At the PBE+D3(BJ) level, a sheet of SnS2 (two layers, parallel, S over Sn) shows a unit-cell parameter a of 3.659 Å, a mean nearest-neighbor separation of 2.579 Å, a height difference Δz between the highest and lowest atoms of 8.904 Å and a centre-to-centre interlayer spacing of 5.943 Å. At the PBEsol level, NiTa₂ (space group No. 225) shows an average volume per atom of 16.9 Å^3/atom. When NiTa2 (I4/mcm) is measured, the volume is 15.69 Å³/atom (diffraction). At the r2SCAN+D3(BJ) level, a two-dimensional (2D) nanosheet of GaSe (two layers, parallel, Se over Se) shows a unit-cell parameter a of 3.749 Å, a mean nearest-neighbor separation of 2.444 Å, a height difference Δz between the highest and lowest atoms of 13.43 Å and a centre-to-centre interlayer spacing of 8.676 Å. According to r²SCAN, BaAgAs (space group No. 194) has a bulk modulus K of 50 GPa. At the r2SCAN+D3(BJ) level, SiGeS₄ (space group No. 49) (1 + 1 superlattice) shows a mass density of 2.526 g cm⁻³, a mean nearest-neighbor separation of 2.179 Å, a unit-cell parameter a of 5.707 Å, a unit-cell edge length b of 9.280 Å, a unit-cell edge length c of 5.682 Å and an average bond length from Si to its 4 closest atoms of 2.144 Å. At the PBE level, Nb₂AsP (space group No. 8) shows an average volume per atom of 16.8 Å^3/atom. At the MS2 level, a two-dimensional (2D) nanosheet of MoTe₂ (two layers, turned 180°, Te over Mo) shows an E_vac − E_CBM of 3.97 eV. According to revPBE+D3(BJ), SrCa (space group No. 123) (1 + 1 superlattice) has an average volume per atom of 46.5 Å^3/atom.